First-principles data

Q: What does RPBE give for the (0001) surface of CaB2C6 (P6/mmm)?
A: The H adsorption energy (RPBE) is -0.15 eV.

Task: estimate the r²SCAN+rVV10 result for stannite Cu2HgGeTe4 (I-42m).
Answer: ΔH_f -0.1 eV/atom

Q: What does r2SCAN give for Fe3GaAl2 (P63/mmc)?
A: The ρ is 6.07 g/cm3, the energy relative to competing phases is 82 meV/atom, the energy of cohesion is 4.13 eV/atom and the D(E_F) is 0.61 per eV per atom.

Q: What does evGW0 give for α-ZnP2 (P43212)?
A: The theoretical bandgap is 2.4 eV.
Experimentally, it has a band gap of 2.18 eV (single crystal, 293 K).

Task: estimate the r2SCAN result for the (010) surface plane of triclinic Cd4Te3O11(TeO3) (P-1).
Answer: surface energy 0.8 J/m2

Q: What does r²SCAN, against HSE06's band edges give for the point defect H_i in trigonal Mg3BiSb (P3m1)?
A: The donor ionisation energy (E_C − E_D) is 0.27 eV, the deepest defect level measured from the nearest band edge is 0.15 eV, the acceptor level above the VBM is 0.15 eV and the H⁺ interstitial formation energy at the valence band edge is 1.63 eV.

Task: estimate the the study of a defect (r²SCAN+rVV10, against HSE06's band edges) result for the point defect C_i in monoclinic Bi3SbTe6 (P2_1/m).
Answer: mid-gap defect formation energy in the most favourable chemical-potential limit 3.69 eV and energy to form the interstitial from its elemental reservoir at a mid-gap Fermi level 3.69 eV

Task: estimate the evGW0 from r²SCAN result for cubic Cd3BeTe4 (P-43m).
Answer: minimum direct band gap (evGW0) 2.40 eV

Task: estimate the r2SCAN result for trigonal VCrAlC (P-3m1).
Answer: magnetic moment 0.0 μB per atom

Q: What does r2SCAN give for the point defect V_Pd× in orthorhombic LaPd (Cmcm)?
A: The change in net magnetic moment per vacancy is 0.00 Bohr magnetons.

Q: What does r²SCAN+rVV10 give for a neutral Te vacancy in KInTe2 (I4/mcm) (Te-rich)?
A: The E_form is 2.3 eV.

Task: estimate the HSE06 result for trigonal Li2Cd2W2O9 (P-3c1).
Answer: theoretical min. direct gap 3.99 eV, theoretical energy gap including spin-orbit interaction 3.93 eV, ρ 6.53 g/cm3 and energy relative to competing phases 52 meV/atom

Q: What does r²SCAN for the defects, against the other code's G0W0 band edges give for FeSi-type RuGe?
A: The p-type Fermi-level pinning energy relative to the G₀W₀ valence band maximum is -1.27 eV and the n-type Fermi-level limit below the G₀W₀ conduction band edge is -0.29 eV.

Task: estimate the r2SCAN result for cubic Sc2PtSi (Fm-3m).
Answer: incompressibility 120 GPa

Q: What does PBEsol give for Fe6ZnInN2 (Fm-3m)?
A: The incompressibility is 207 GPa.

Q: What does r²SCAN+rVV10 give for the (110) surface plane of orthorhombic Li8As2Se (Immm)?
A: The surface energy is 0.5 J/m2.

Task: estimate the r2SCAN result for rhombohedral La2Pd5Ge2 (R-3m).
Answer: cell volume per atom 19 Å³ per atom

Q: What does r2SCAN give for orthorhombic CeIrSi2 (Cmcm)?
A: The ΔH_f is -1.0 eV/atom.

Q: What does derived from HSE06, and from the study of self-trapping (r²SCAN, with the carrier's self-interaction removed), with any spin-orbit correction give for orthorhombic thallium trifluoride (Pnma)?
A: The theoretical band gap (including any spin-orbit correction) minus the self-trapped hole level depth is 0.35 eV.

Q: What does r²SCAN+rVV10 give for the (011) surface plane of orthorhombic NaPb4Se5 (Immm)?
A: The surface energy is 0.5 J/m2.

Q: What does r2SCAN give for the (001) surface plane of tetragonal Li2ZnSiTe4 (I-42m)?
A: The surface energy is 0.4 J/m2.

Q: What does r2SCAN give for hexagonal NdNi6Ge4 (P-6m2)?
A: The ρ is 8.64 g/cm3, the energy relative to competing phases is 19 meV/atom and the D(E_F) is 0.61 per eV per atom.

Task: estimate the an optimally tuned hybrid (PBE-based) result for orthorhombic scandium molybdate.
Answer: tuned fraction of short-range exact exchange 25.3 % and spread of the Wannier function used for tuning 1.06 Å²

Q: What does r2SCAN give for Ce2Te3 (Pnma) (remark: the magnetic order is undecided)?
A: The max. atomic moment is 1.05 Bohr magnetons, the spontaneous magnetization is 0.00 T and the energetic preference for ferromagnetism over the lowest-lying alternative ordering is -1 meV per magnetic atom.

Task: estimate the r²SCAN+U+rVV10 result for Na2Ni3O5 (P-1).
Answer: max. atomic moment 1.59 Bohr magnetons, spontaneous magnetization 0.00 T and energetic preference for ferromagnetism over the lowest-lying alternative ordering -35 meV per magnetic atom

Task: estimate the r2SCAN result for monoclinic Mn6BP (C2).
Answer: shear modulus 88 GPa and E 203 GPa

Task: estimate the RPBE result for the (10-10) surface plane of V2CP MAX phase (P6_3/mmc).
Answer: adsorption energy of intact N2 (RPBE) -0.09 eV

Q: What does r2SCAN give for the (101) surface plane of monoclinic Ag2Al2TeS3 (C2) (remark: on (101), nearest to Al and S)?
A: The r2SCAN H2* dissociation barrier is 0.54 eV, the energy barrier for dissociating gaseous H2 on the surface (r²SCAN) is 0.455 eV and the r2SCAN transition-state energy for H2 dissociation is 0.45 eV.

Q: What does r2SCAN give for rhombohedral Tb2PbTe (R-3m)?
A: The ρ is 8.83 g/cm3, the energy relative to competing phases is 16 meV/atom and the D(E_F) is 0.16 per eV per atom.

Task: estimate the r2SCAN result for trigonal HfRu3Ga2 (P-3m1).
Answer: cell volume per atom 15 Å³ per atom

Task: estimate the RPBE result for the (01-12) surface plane of L11 PtCu (R-3m) (remark: on (01−12), next to Cu and Pt).
Answer: RPBE energy barrier for dissociative chemisorption of O2(g) 0.06 eV, ΔE‡(O2* dissociation, RPBE) 0.53 eV, RPBE energy of the O2 dissociation transition state relative to the gas-phase molecule and clean surface 0.06 eV and E_ads(dissociated O2, adjacent fragments, RPBE) -1.31 eV

Task: estimate the r²SCAN, against HSE06's band edges result for the point defect H_i in monoclinic Na3ReN3 (P2_1/c).
Answer: donor ionisation energy (E_C − E_D) 1.23 eV, deepest defect level measured from the nearest band edge 1.23 eV and acceptor level above the VBM 1.69 eV